* C11H12FIN4O3 (P1): rVV10 (remark: doubtful: the cell isn't fully relaxed) V/N 10 Å3/atom [lab value: volume = 10.30 Å³/atom (293 K, diffraction)]
* In6Rh4Sc3Zr3 (Amm2, orthorhombic), at 4 GPa: SCAN+rVV10 DOS near E_F (about ±0.4 eV) 0.521 states/eV per atom
* ilmenite CdSnO3 (R-3), +2% uniaxial strain along [11-20], other dimensions held: PBEsol E_strain 4.105 meV atom⁻¹, uniaxial tensile stress (negative in compression) 5.003 GPa
* BaO6RuSb2Sr2 (P3m1, trigonal), +3% biaxial strain in the (0001) plane: r2SCAN DOS near E_F (about ±0.4 eV) 0.314 states/eV per atom, E_strain 16.61 meV atom⁻¹, mean in-plane stress (negative in compression) 5.385 GPa